{"compound": "BaCa2ZnO4", "space_group": "Cmmm", "method": "rigid-ion Morse (force field)", "VRH shear modulus G [GPa]": 47.13, "aggregate Young's modulus Y (VRH) [GPa]": 122.7, "maximum phonon frequency at Γ (simulation cell) [1/cm]": 563.1, "Poisson's ratio from the Hill-averaged bulk and shear moduli": 0.302, "aggregate compressional wave velocity VP [km s⁻¹]": 5.641, "aggregate shear-wave velocity VS [km s⁻¹]": 3.005}
{"compound": "Fr2WOCl5", "space_group": "No. 107", "method": "DFT-PBEsol", "VRH shear modulus G [GPa]": 5.67, "aggregate Young's modulus Y (VRH) [GPa]": 14.56, "elastic modulus C11 [GPa]": 17.39, "elastic modulus C12 [GPa]": 6.40, "elastic modulus C13 [GPa]": 8.70, "elastic modulus C33 [GPa]": 19.26}
{"compound": "Ta-Pt compound TaPt4", "space_group": "No. 87", "method": "SevenNet-l3i5 (machine-learned potential)", "VRH shear modulus G [GPa]": 60.76, "aggregate Young's modulus Y (VRH) [GPa]": 169.0, "elastic modulus C11 [GPa]": 326.3, "elastic modulus C12 [GPa]": 218.9, "elastic modulus C13 [GPa]": 228.8, "elastic modulus C33 [GPa]": 316.3}
{"compound": "TiSiN2O", "space_group": "No. 9", "method": "DFT-r2SCAN", "VRH shear modulus G [GPa]": 48.72, "aggregate Young's modulus Y (VRH) [GPa]": 127.7, "Poisson's ratio from the Hill-averaged bulk and shear moduli": 0.310, "aggregate compressional wave velocity VP [km s⁻¹]": 7.908, "aggregate shear-wave velocity VS [km s⁻¹]": 4.150}
{"compound": "ordered Cd0.25Hg0.25Zn0.5Te", "space_group": "No. 111", "method": "PET-OMat-S+D3(BJ) (machine-learned potential)", "VRH shear modulus G [GPa]": 16.57, "aggregate Young's modulus Y (VRH) [GPa]": 44.12, "elastic modulus C11 [GPa]": 55.98, "elastic modulus C12 [GPa]": 36.77, "elastic modulus C13 [GPa]": 37.35, "elastic modulus C33 [GPa]": 57.21}
{"compound": "InAl3P3Sb", "space_group": "P3m1", "method": "MACE-MPA-0 (machine-learned potential)", "VRH shear modulus G [GPa]": 32.40, "aggregate Young's modulus Y (VRH) [GPa]": 84.70, "elastic modulus C11 [GPa]": 115.5, "elastic modulus C12 [GPa]": 55.98, "elastic modulus C13 [GPa]": 44.92, "elastic modulus C33 [GPa]": 136.2}
{"compound": "Ag-Pd-Ni compound Ag3Pd5Ni2", "space_group": "No. 6", "method": "SevenNet-0 (machine-learned potential)", "VRH shear modulus G [GPa]": 35.87, "aggregate Young's modulus Y (VRH) [GPa]": 98.97, "maximum phonon frequency at Γ (simulation cell) [1/cm]": 209.1, "Pd4Ni–Ag4Ni mixing energy (R-3m endmembers as reference) [meV/atom]": -23.65, "Poisson's ratio from the Hill-averaged bulk and shear moduli": 0.380, "aggregate compressional wave velocity VP [km s⁻¹]": 4.181}
{"compound": "NaScCu2Cl6", "space_group": "R-3", "method": "HSEsol+SOC", "VRH shear modulus G [GPa]": 10.18, "aggregate Young's modulus Y (VRH) [GPa]": 26.93, "maximum phonon frequency at Γ (simulation cell) [1/cm]": 316.5, "Poisson's ratio from the Hill-averaged bulk and shear moduli": 0.323, "aggregate compressional wave velocity VP [km s⁻¹]": 3.597, "aggregate shear-wave velocity VS [km s⁻¹]": 1.839}
{"compound": "cadmium mercury selenide (CdHg2Se3)", "space_group": "No. 36", "method": "MACE-MPA-0+D3(BJ) (machine-learned potential)", "VRH shear modulus G [GPa]": 10.31, "aggregate Young's modulus Y (VRH) [GPa]": 28.67, "maximum phonon frequency at Γ (simulation cell) [1/cm]": 173.4, "Poisson's ratio from the Hill-averaged bulk and shear moduli": 0.391, "aggregate compressional wave velocity VP [km s⁻¹]": 2.858, "aggregate shear-wave velocity VS [km s⁻¹]": 1.209}
{"compound": "Ba2Mg2As2O", "space_group": "I4/mmm", "method": "DFT-PBEsol", "VRH shear modulus G [GPa]": 31.61, "aggregate Young's modulus Y (VRH) [GPa]": 76.75, "elastic modulus C11 [GPa]": 96.92, "elastic modulus C12 [GPa]": 43.70, "elastic modulus C13 [GPa]": 17.61}
{"compound": "Ti2W2C3", "space_group": "Imm2", "method": "PET-OMat-S (machine-learned potential)", "VRH shear modulus G [GPa]": 154.7, "aggregate Young's modulus Y (VRH) [GPa]": 389.6, "Poisson's ratio from the Hill-averaged bulk and shear moduli": 0.259, "aggregate compressional wave velocity VP [km s⁻¹]": 6.772, "aggregate shear-wave velocity VS [km s⁻¹]": 3.862, "Debye temperature ΘD from the average sound velocity [K]": 567.4}
{"compound": "lutetium titanium oxide (Lu2TiO5)", "space_group": "No. 15", "method": "SevenNet-l3i5 (machine-learned potential)", "VRH shear modulus G [GPa]": 64.16, "aggregate Young's modulus Y (VRH) [GPa]": 168.9, "Poisson's ratio from the Hill-averaged bulk and shear moduli": 0.317, "aggregate compressional wave velocity VP [km s⁻¹]": 5.541, "aggregate shear-wave velocity VS [km s⁻¹]": 2.871, "Debye temperature ΘD from the average sound velocity [K]": 409.6}
{"compound": "scandium nickel platinum antimonide (Sc4Ni3PtSb4)", "space_group": "No. 215", "method": "PET-OMAD-S (machine-learned potential)", "VRH shear modulus G [GPa]": 60.66, "aggregate Young's modulus Y (VRH) [GPa]": 153.4, "maximum phonon frequency at Γ (simulation cell) [1/cm]": 271.3, "ScPtSb–ScNiSb mixing energy (F-43m endmembers as reference) [meV/atom]": 9.438, "Poisson's ratio from the Hill-averaged bulk and shear moduli": 0.264, "aggregate compressional wave velocity VP [km s⁻¹]": 5.010}
{"compound": "ordered Ag2S0.5Se0.5", "space_group": "No. 99", "method": "MACE-MPA-0 (machine-learned potential)", "VRH shear modulus G [GPa]": 8.92, "aggregate Young's modulus Y (VRH) [GPa]": 23.30, "elastic modulus C11 [GPa]": 55.20, "elastic modulus C12 [GPa]": 16.51, "elastic modulus C13 [GPa]": 8.16, "elastic modulus C33 [GPa]": 23.23}
{"compound": "barium lanthanum silver fluoride (Ba2LaAgF8)", "space_group": "No. 139", "method": "DFT-PBEsol", "VRH shear modulus G [GPa]": 19.09, "aggregate Young's modulus Y (VRH) [GPa]": 52.06, "elastic modulus C11 [GPa]": 88.75, "elastic modulus C12 [GPa]": 48.22, "elastic modulus C13 [GPa]": 47.99}
{"compound": "Na2CdSiSe4", "space_group": "No. 121", "method": "MACE-MPA-0 (machine-learned potential)", "VRH shear modulus G [GPa]": 5.36, "aggregate Young's modulus Y (VRH) [GPa]": 15.05, "elastic modulus C11 [GPa]": 30.73, "elastic modulus C12 [GPa]": 24.84, "elastic modulus C13 [GPa]": 11.91, "elastic modulus C33 [GPa]": 84.10}
{"compound": "SrY2O4", "space_group": "Cmcm", "method": "DFT-PBEsol", "VRH shear modulus G [GPa]": 61.41, "aggregate Young's modulus Y (VRH) [GPa]": 158.7, "Poisson's ratio from the Hill-averaged bulk and shear moduli": 0.292, "aggregate compressional wave velocity VP [km s⁻¹]": 6.245, "aggregate shear-wave velocity VS [km s⁻¹]": 3.384, "lab value": "SrY2O4 (Pnma): shear modulus = 64 GPa (polycrystal, 99% dense, ultrasonic pulse-echo), Young's modulus = 162 GPa (polycrystal, 99% dense, ultrasonic pulse-echo), longitudinal speed of sound = 6.175 km/s (polycrystal, 99% dense, ultrasonic pulse-echo), transverse speed of sound = 3.479 km/s (polycrystal, 99% dense, ultrasonic pulse-echo)"}
{"compound": "ordered In0.5Al0.5Te", "space_group": "No. 140", "method": "DFT-PBEsol", "VRH shear modulus G [GPa]": 18.63, "aggregate Young's modulus Y (VRH) [GPa]": 46.06, "Poisson's ratio from the Hill-averaged bulk and shear moduli": 0.236, "aggregate compressional wave velocity VP [km s⁻¹]": 3.077, "aggregate shear-wave velocity VS [km s⁻¹]": 1.808, "Debye temperature ΘD from the average sound velocity [K]": 194.4}
{"compound": "ordered In0.75Ga0.25P0.25Sb0.75", "space_group": "No. 38", "method": "MACE-MPA-0 (machine-learned potential)", "VRH shear modulus G [GPa]": 19.06, "aggregate Young's modulus Y (VRH) [GPa]": 50.00, "Poisson's ratio from the Hill-averaged bulk and shear moduli": 0.312, "hardness (Vickers, empirical estimate) [GPa]": 2.878, "aggregate compressional wave velocity VP [km s⁻¹]": 3.656, "aggregate shear-wave velocity VS [km s⁻¹]": 1.912}
{"compound": "LuInOSe2", "space_group": "No. 129", "method": "DFT-PBEsol", "VRH shear modulus G [GPa]": 32.02, "aggregate Young's modulus Y (VRH) [GPa]": 84.81, "Poisson's ratio from the Hill-averaged bulk and shear moduli": 0.324, "aggregate compressional wave velocity VP [km s⁻¹]": 4.021, "aggregate shear-wave velocity VS [km s⁻¹]": 2.050}
{"compound": "Sr-Mg-Y compound SrMg2Y", "space_group": "No. 225", "method": "PET-OMat-S (machine-learned potential)", "VRH shear modulus G [GPa]": 13.63, "aggregate Young's modulus Y (VRH) [GPa]": 35.11, "elastic modulus C11 [GPa]": 35.88, "elastic modulus C12 [GPa]": 23.46, "elastic modulus C44 [GPa]": 22.91, "Poisson's ratio from the Hill-averaged bulk and shear moduli": 0.288}
{"compound": "cesium barium arsenide (CsBaAs)", "space_group": "No. 129", "method": "PET-OMat-S+D3(BJ) (machine-learned potential)", "VRH shear modulus G [GPa]": 6.28, "aggregate Young's modulus Y (VRH) [GPa]": 16.77, "elastic modulus C11 [GPa]": 24.73, "elastic modulus C12 [GPa]": 18.23, "elastic modulus C13 [GPa]": 8.79, "elastic modulus C33 [GPa]": 31.17}
{"compound": "orthorhombic perovskite YInO3", "method": "MACE-MPA-0 (machine-learned potential)", "VRH shear modulus G [GPa]": 55.88, "aggregate Young's modulus Y (VRH) [GPa]": 148.8, "Poisson's ratio from the Hill-averaged bulk and shear moduli": 0.332, "aggregate compressional wave velocity VP [km s⁻¹]": 5.963, "aggregate shear-wave velocity VS [km s⁻¹]": 2.994, "Debye temperature ΘD from the average sound velocity [K]": 420.8}
{"compound": "Cu2Bi2O2SSe", "space_group": "No. 99", "method": "rVV10", "VRH shear modulus G [GPa]": 29.40, "aggregate Young's modulus Y (VRH) [GPa]": 78.22, "elastic modulus C11 [GPa]": 136.8, "elastic modulus C12 [GPa]": 56.83, "elastic modulus C13 [GPa]": 55.89}
{"compound": "Lu-Cu-In compound LuCu4In", "space_group": "No. 216", "method": "PET-OMat-S (machine-learned potential)", "VRH shear modulus G [GPa]": 54.25, "aggregate Young's modulus Y (VRH) [GPa]": 137.6, "elastic modulus C11 [GPa]": 154.7, "elastic modulus C12 [GPa]": 70.86, "elastic modulus C44 [GPa]": 64.48, "Poisson's ratio from the Hill-averaged bulk and shear moduli": 0.268}
{"compound": "Cd-Y-Zn-Al compound CdY4Zn2Al", "space_group": "No. 166", "method": "PET-OMAD-S (machine-learned potential)", "VRH shear modulus G [GPa]": 29.05, "aggregate Young's modulus Y (VRH) [GPa]": 74.83, "elastic modulus C11 [GPa]": 110.2, "elastic modulus C12 [GPa]": 38.37, "elastic modulus C13 [GPa]": 27.87, "elastic modulus C33 [GPa]": 120.6}
{"compound": "Hf-Nb-Rh compound Hf3NbRh2", "space_group": "No. 123", "method": "PET-MAD-S 1.6 (machine-learned potential)", "VRH shear modulus G [GPa]": 44.93, "aggregate Young's modulus Y (VRH) [GPa]": 121.9, "elastic modulus C11 [GPa]": 190.0, "elastic modulus C12 [GPa]": 156.1, "elastic modulus C13 [GPa]": 98.38, "elastic modulus C33 [GPa]": 198.3}
{"compound": "NaGeAs", "space_group": "No. 160", "method": "SevenNet-l3i5+D3(BJ) (machine-learned potential)", "VRH shear modulus G [GPa]": 15.47, "aggregate Young's modulus Y (VRH) [GPa]": 39.11, "elastic modulus C11 [GPa]": 57.95, "elastic modulus C12 [GPa]": 23.74, "elastic modulus C13 [GPa]": 12.83, "elastic modulus C33 [GPa]": 40.66}
{"compound": "Mg-Ir-Sn compound MgIr2Sn2", "space_group": "No. 164", "method": "MACE-MPA-0 (machine-learned potential)", "VRH shear modulus G [GPa]": 45.94, "aggregate Young's modulus Y (VRH) [GPa]": 121.9, "elastic modulus C11 [GPa]": 159.6, "elastic modulus C12 [GPa]": 78.64, "elastic modulus C13 [GPa]": 86.28, "elastic modulus C33 [GPa]": 263.9}
{"compound": "CdGeTeO6", "space_group": "No. 149", "method": "SevenNet-l3i5+D3(BJ) (machine-learned potential)", "VRH shear modulus G [GPa]": 50.65, "aggregate Young's modulus Y (VRH) [GPa]": 133.0, "elastic modulus C11 [GPa]": 256.2, "elastic modulus C12 [GPa]": 124.1, "elastic modulus C13 [GPa]": 65.50, "elastic modulus C33 [GPa]": 132.8}
{"compound": "Co-Ni-Sn compound CoNiSn4", "space_group": "No. 166", "method": "PET-OMat-S (machine-learned potential)", "VRH shear modulus G [GPa]": 31.93, "aggregate Young's modulus Y (VRH) [GPa]": 85.01, "elastic modulus C11 [GPa]": 122.8, "elastic modulus C12 [GPa]": 60.17, "elastic modulus C13 [GPa]": 67.51, "elastic modulus C33 [GPa]": 119.3}
{"compound": "Ag3In3Te5Se", "space_group": "Cm", "method": "PET-OMAD-S (machine-learned potential)", "VRH shear modulus G [GPa]": 21.54, "aggregate Young's modulus Y (VRH) [GPa]": 57.40, "maximum phonon frequency at Γ (simulation cell) [1/cm]": 136.3, "AgInSe2–AgInTe2 mixing energy (R-3m endmembers as reference) [meV/atom]": 5.453, "Poisson's ratio from the Hill-averaged bulk and shear moduli": 0.332, "aggregate compressional wave velocity VP [km s⁻¹]": 3.371}